* La2GaAlO6 (P4/mmm): DFT (LDA) mean atomic volume 10.9 Å3/atom
* ordered Hg0.5Zn0.5Se (P3m1, no. 156), P3m1 chemical order, 38% hetero-pairs: PET-OMAD-S+D3(BJ) (machine-learned potential) mean atomic volume 24.6 Å3/atom
* ordered W0.5Mo0.5 (Cmmm, no. 65): DFT-PBE mean atomic volume 16.0 Å3/atom
* orthorhombic Ba2SiO4, under biaxial strain of -0.75% in the (010) plane: DFT-PBEsol mean atomic volume 15.5 Å3/atom [experiment: unstrained Ba2SiO4 (Pnma): volume 15.84 Å³/atom (diffraction)]
* RuAl2B6 (R-3m), R-3m order with 58% unlike pairs: DFT-r2SCAN mean atomic volume 8.5 Å3/atom
* Si2CGe (P-4m2, no. 115), uniaxial [110] strain of +2%: DFT-r2SCAN mean atomic volume 15.2 Å3/atom
* Sn3HfF10 (Pmmm, no. 47): SevenNet-0 (machine-learned potential) mean atomic volume 13.9 Å3/atom
* ZrFe6Ge6 (P6/mmm), -1.2% biaxial strain in the (11-20) plane: MACE-MPA-0 (machine-learned potential) mean atomic volume 13.6 Å3/atom [experiment: unstrained ZrFe6Ge6 (P6/mmm): volume 13.59 Å³/atom (diffraction)]
* SrAl2SnO6 (P-3m1, no. 164): MACE-MPA-0 (machine-learned potential) mean atomic volume 12.4 Å3/atom
* rock-salt ScN (Fm-3m): optB86b-vdW mean atomic volume 11.3 Å3/atom [experiment: volume 10.94 Å³/atom (diffraction)]
* ordered Sc0.25Ga0.25Al0.5N (P4mm, no. 99), uniaxial [100] strain of -2%: PET-OMat-S (machine-learned potential) mean atomic volume 9.5 Å3/atom
* HfSnSe4 (P2/m, no. 10): PBE+D3(BJ) mean atomic volume 25.2 Å3/atom